## rhombohedral ordered Ga0.8Al0.2P0.6Sb0.4 (space group R3m, #160)
r2SCAN+SOC results
average volume per atom: 24 A^3/atom

## tetragonal WRuNi2 (space group I-4m2, #119)
WC results
average volume per atom: 13 A^3/atom

## trigonal HfSnTe4 (space group P3m1, #156)
HSE06+D3(BJ) results
average volume per atom: 30 A^3/atom

## orthorhombic Ni3S (space group Cmcm, #63), +1.5% isotropic strain within the (001) plane
DFT (PBEsol) results
average volume per atom: 11 A^3/atom

## tetragonal RaAuSeF (space group P4/nmm, #129), -0.5% isotropic strain within the (110) plane
r2SCAN meta-GGA results
average volume per atom: 23 A^3/atom

## orthorhombic KNa2CdH5 (space group Immm, #71)
AM05 results
average volume per atom: 15 A^3/atom

## tetragonal Nb2Rh2In (space group I4/mmm, #139)
HSE06 hybrid DFT results
remark: doubtful: it relaxed to a cell whose proportions differ from the given one's by over 8%
average volume per atom: 17 A^3/atom

## tetragonal SrCa2Al (space group P4/mmm, #123)
PET-OMat-S (machine-learned potential) results
average volume per atom: 36 A^3/atom

## monoclinic ordered Cd0.6Zn0.4S0.2Te0.8 (space group Cm, #8)
Stillinger-Weber (force field) results
average volume per atom: 30 A^3/atom

## diamond cubic tin
PET-MAD-S 1.6 (machine-learned potential) results
average volume per atom: 36 A^3/atom
measured: volume 34.19 Å³/atom (diffraction)

## monoclinic Zr2FeGe (space group P21/m, #11)
HSEsol results
remark: doubtful: it relaxed to a cell whose proportions differ from the given one's by over 8%
average volume per atom: 17 A^3/atom

## Sc2InAlN4 (space group R3m)
DFT (PBEsol) results
average volume per atom: 11 A^3/atom

## A15 V3Ni
DFT (PBEsol) results
average volume per atom: 12 A^3/atom

## P2Se3 (space group P-3m1)
DFT-LDA results
average volume per atom: 20 A^3/atom

## monoclinic LaAg3Al (space group Cm, #8)
BEEF-vdW results
average volume per atom: 22 A^3/atom

## Ti6ZnTe2 (space group P-62m)
SCAN results
average volume per atom: 18 A^3/atom